| Crystal | Space group | Case | Functional | Remark | Result | measured |
|---|---|---|---|---|---|---|
| Zn8AlGa | C2/m | - | PBEsol | - | volume 15 Å³/atom | - |
| U2Ni2In | P4/mbm | - | PBEsol | - | formation energy 0.0 eV/atom | - |
| Co3C2Se2O10 | C2/m, monoclinic | neutral missing cobalt atom (site 2 of 2), 34-atom cell | r²SCAN+rVV10 | doubtful: the moment doesn't fit the electron count, so bands are partly filled on this k-mesh | net spin moment of the cell 16.5 μB; largest spin moment on one atom 2.922 μB | - |
| ZrHf2Se6 | P-31m, trigonal | - | r²SCAN | - | hole mass (harmonic mean over directions) 0.546 m_e | - |
| orthorhombic magnesium silicon nitride | - | - | DD-PBE0 | - | theoretical widest gap near the Fermi level 6.257 eV; theoretical gap between filled and empty levels 6.257 eV | band gap 5.6 eV (X-ray emission and absorption) |
| K2PdHg2Cl8 | C2/m, monoclinic | - | r²SCAN | - | formation energy -1.2 eV/atom | - |
| Ba3Fe2InO9 | P-3m1, trigonal | - | r²SCAN | - | lattice constant a 5.664 Å; lattice constant c 6.962 Å | - |
| Ni3GaTe2 | P63/mmc, hexagonal | - | rev-vdW-DF2 | - | density of states within about 0.4 eV of the Fermi level 0.608 states/eV per atom | - |
| Fe2PdB2 | P4/mbm | - | HSE06 | - | formation energy -0.1 eV/atom | - |
| ScHf2Zr4Ti | P4/mmm, tetragonal | neutral titanium self-interstitial, 32-atom cell, from the pure elements | r²SCAN | - | formation energy 2.1 eV | - |
| CaCu3Si2Ge2O12 | C2/m, monoclinic | - | PBEsol+U | - | net magnetic moment 0.1 μB/atom | - |
| SrH2PbO2Br2 | Cm | (010) surface, 6.0 Å film | TM | - | theoretical smallest direct gap 3.286 eV | - |
| TiVO4(110) surface | Pmma, orthorhombic | 6.6 Å film | PBEsol | - | work function 5.1 eV | - |
| L12 TiAl3 | Pm-3m | W substituting for Ti, 12.5% W | r²SCAN+SOC | - | density of states within about 0.4 eV of the Fermi level 0.543 states/eV per atom | - |
| NaLiCuF6(11-20) surface | P312, trigonal | 5.0 Å film | r²SCAN | - | net magnetic moment 0.1 μB/atom | - |
| ScPtNiSn | F-43m, cubic | - | PBEsol | - | density of states within about 0.2 eV of the Fermi level 0.580 states/eV per atom; mean Fermi velocity 4.637 10⁵ m/s; shear modulus (Hill average) 29.06 GPa; Young's modulus (Hill average) 82.02 GPa; elastic constant C11 163.9 GPa; elastic constant C12 148.8 GPa | - |
| YSc2Al | P4/mmm, tetragonal | neutral aluminum antisite on the scandium site, 32-atom cell | HSE06 | - | density of states within about 0.4 eV of the Fermi level 0.914 states/eV per atom | - |
| fct CoPt | - | - | PBEsol+DMFT | - | largest lasting moment of a d shell in the paramagnet 1.234 μB; largest instantaneous moment of a d shell 1.786 μB | - |
| Sc3In2Al | P4/mmm, tetragonal | neutral scandium antisite on the indium site, 24-atom cell | PBEsol | - | density of states within about 0.4 eV of the Fermi level 0.875 states/eV per atom | - |
| La2PtPdP2 | P-6m2, hexagonal | neutral hydrogen in an interstitial position, 24-atom cell, from the pure elements | HSE06 | doubtful: it includes the strain energy of another functional's geometry | formation energy 0.2 eV | - |
| SrGeV2O8 | C2/m | (100) surface, 8.4 Å film | PET-OMat-S (machine-learned potential) | - | surface energy 1.6 J/m2 | - |
| MgLu2TiO6(11-20) surface | R-3, rhombohedral | 8.1 Å film | HISS | doubtful: it includes the strain energy of another functional's geometry | surface energy 1.2 J/m2 | - |
| Cd3Zn2S3Te2 | I-4m2 | - | PBEsol | - | volume 26 Å³/atom | - |
| UCuPO | P4/nmm, tetragonal | - | MS-PBEl | - | density of states within about 0.2 eV of the Fermi level 1.145 states/eV per atom; spin polarisation near the Fermi level 95.27 %; largest spin moment on one atom 1.974 μB | ordered moment 2.42 μB (for U, 2 K, neutron powder diffraction) |
| KNiAu3C6N6 | P312, trigonal | germanium at the carbon position, 1 in 12 | r²SCAN+rVV10 | - | net spin moment of the cell 4 μB; largest spin moment on one atom 1.715 μB | - |
| MgAg3Zn3 | - | (0001) film, about 9 Å thick (on the ordered crystal's own axes), with Hg for the outermost Ag | r²SCAN | - | work function 4.3 eV | - |
| Au3Ag2 | P4/m, tetragonal | neutral silver antisite on the gold site (next to 8 Ag and 4 Au), 30-atom cell, Au-rich | rSCAN | doubtful: it includes the strain energy of another functional's geometry | formation energy 0.2 eV | - |
| Ti2Mn2Ir2ZnAl | P-4m2, tetragonal | - | PBEsol+DMFT | - | largest lasting moment of a d shell in the paramagnet 2.374 μB; largest instantaneous moment of a d shell 2.869 μB | - |
| MoMn2B4(100) surface | Immm, orthorhombic | 6.0 Å film | PBEsol+DMFT | - | largest lasting moment of a d shell in the paramagnet 2.817 μB; largest instantaneous moment of a d shell 3.135 μB | - |
| V3Ru | Fm-3m | neutral V vacancy (next to 8 V), 32-atom cell | r²SCAN | - | mean outward shift of the defect site's first shell of neighbours -0.049 Å; largest shift of a host atom 0.049 Å | - |
| Ti12SnPb3 | Imm2, orthorhombic | - | r²SCAN | - | density of states within about 0.4 eV of the Fermi level 1.101 states/eV per atom; energy of mixing from Ti3Sn and Ti3Pb in the Cmcm structure 0.280 meV/atom | - |
| Cs2PdS2 | Cmc21, orthorhombic | - | r²SCAN | - | volume 30 Å³/atom | - |